Computed values

CeIrAl4Si2 (space group P4/mmm) | rVV10 (remark: doubtful: the average over energy may be far from the value at the Fermi level itself, and can even change the other way) | D(E) averaged from about 0.2 eV below to about 0.2 eV above E_F 0.859 states/eV per atom
CuAlSiTe4 (space group I-4), ε_biax = -3% in the (001) plane | HSE06 hybrid DFT | volume 29.0 Å³/atom
CrHfF6 (space group I4/mmm), spins alternating (101) planes | GGA-PBEsol | largest local magnetic moment (spin contribution) 3.689 μB | E − E(FM start) -1.75 meV per Cr atom
Mn2CdGa (space group P4/mmm) | GGA-PBEsol | orbital moment of the most magnetic element 0.011 μB
AuGa4Sb (space group R-3m) | optB86b-vdW | calculated band gap E_g 0.00 eV
Sc6Cu2Ga3Sn (space group I4mm) | GGA-PBEsol | D(E) averaged from about 0.4 eV below to about 0.4 eV above E_F 0.720 states/eV per atom
BaBe2NiB2O6F2 (space group P-3) | PBEsol+U | largest local magnetic moment (spin contribution) 1.820 μB
La6YSe8 (space group Fm-3m) | r2SCAN meta-GGA | incompressibility 63 GPa
germanium monosulfide (space group Pmma) | r2SCAN+D3(BJ) | heat of formation -0.30 eV/atom [measured: GeS (Pnma): formation enthalpy = -17 kcal/mol (298 K)]
AuSnSb (space group C2) | GGA-PBEsol | D(E) averaged from about 0.2 eV below to about 0.2 eV above E_F 0.113 states/eV per atom
Cu2SnSb (space group Amm2) | PET-OMat-S (machine-learned potential) | Debye characteristic temperature from elastic data 210.2 K
C7H10O5 (space group P21), at a pressure of 1 GPa | r2SCAN+D3(BJ) | a-axis length 5.040 angstrom | c lattice constant 9.431 angstrom | crystal density 1.616 g cm⁻³ | average nearest-neighbor distance 1.143 angstrom | minimum distance from O to its nearest neighbors 0.989 angstrom | d_max from O to its first coordination shell 1.473 angstrom
Sr2Fe2BiSbN (space group Cm), same cell size and shape as Sr2Fe2BiAsN | GGA-PBEsol | net magnetization 0.00 μB/atom
Ba2NiGe2O7 (space group P-421m) | WC | net magnetization 0.17 μB/atom
Hg7S2Te5 (space group R3m), at a pressure of 2 GPa | r2SCAN meta-GGA | calculated band gap E_g 0.00 eV
Sr9Cd4Bi9 (space group Pbam), +2% biaxial strain in the (010) plane | r2SCAN meta-GGA | volume 36.0 Å³/atom
MnPd3Zn4 (space group P4/mmm) | MACE-MPA-0 (machine-learned potential) (remark: without LO-TO splitting) | top zone-centre optical mode 198 1/cm
B20 RuGe (space group P213) | HSE06 hybrid DFT | calculated E_g (direct) 0.730 eV [measured: band gap = 0.15 eV (B20 cubic, ceramic, electrical resistivity)]
barium iron niobate (space group P4/mmm), initial space group Cm | LAK | net magnetization 0.49 μB/atom
Co3Ni (space group P-6m2), at 4 GPa | WC (remark: doubtful: differences from other cells or methods may come from unequal k-meshes, smearings or other settings) | magnetocrystalline anisotropy energy (positive for an easy axis) 0.008 meV atom⁻¹ | E_MCA/V (easy axis positive) 0.123 MJ/m³
ordered Hf2Mo0.5W0.5Pb (space group P4/mmm) | MACE-MPA-0 (machine-learned potential) (remark: doubtful: it relaxed to a cell whose proportions differ from the given one's by over 8%) | lowest optical phonon frequency at Γ (imaginary shown as negative) 62.37 1/cm
Zn3Mg3Se5Te (space group C2/m) | PET-MAD-S 1.6 (machine-learned potential) | modulus of rigidity (Hill average) 32.85 GPa | isotropic Young's modulus in the Voigt–Reuss–Hill (VRH) scheme 77.95 GPa | VRH Poisson's ratio 0.186 | longitudinal wave velocity of the polycrystalline aggregate 4.021 km/s | transverse elastic wave velocity in the polycrystal 2.496 km/s | Debye characteristic temperature from elastic data 298.0 K
Tl2MnSnTe4 (space group I-42m), ε_biax = -2% in the (001) plane | GGA-PBEsol | net magnetization 0.00 μB/atom
C6H6N4O2 (space group P-1), +2% biaxial strain in the (100) plane, other dimensions held | r2SCAN+D3(BJ) | average nearest-neighbor distance 1.151 angstrom | minimum distance from N to its nearest neighbors 1.012 angstrom | d_max from N to its first coordination shell 1.339 angstrom
NpOs2 (space group Fd-3m) | r2SCAN meta-GGA | volume 17.9 Å³/atom [measured: volume = 17.78 Å³/atom (diffraction)]
InPSTe2 (space group Imm2) | HSE06 hybrid DFT (remark: doubtful) | D(E) averaged from about 0.2 eV below to about 0.2 eV above E_F 0.211 states/eV per atom
CsB3S5 (space group P1), ε_[100] = -3%, uniaxial | HSE06 hybrid DFT | volume 23.9 Å³/atom
Zn4SSe2Te (space group I-42m) | GGA-PBEsol (remark: doubtful) | average high-frequency dielectric constant 7.567 | n_avg (long-wavelength limit, mean over directions) 2.751
lanthanum tantalate (space group I41/amd) | MACE-MPA-0 (machine-learned potential) | modulus of rigidity (Hill average) 35.65 GPa | isotropic Young's modulus in the Voigt–Reuss–Hill (VRH) scheme 96.66 GPa | second-order elastic constant C11 190.5 GPa | second-order elastic constant C12 51.54 GPa | second-order elastic constant C13 74.99 GPa | second-order elastic constant C33 229.0 GPa
magnesium telluride (space group F-43m), ε_[111] = -3%, uniaxial | DFT-LDA | volume 32.1 Å³/atom [measured: unstrained MgTe (P63mc): volume = 32.42 Å³/atom (diffraction)]
GaBN2 (space group P3m1), -1% biaxial strain in the (0001) plane | GGA-PBEsol | lowest optical phonon frequency at Γ (imaginary shown as negative) 261.4 1/cm | average high-frequency dielectric constant 5.465 | n_avg (long-wavelength limit, mean over directions) 2.338 | optical birefringence (extraordinary minus ordinary) 0.111
MgScHf (space group I4mm) | r2SCAN meta-GGA | incompressibility 66 GPa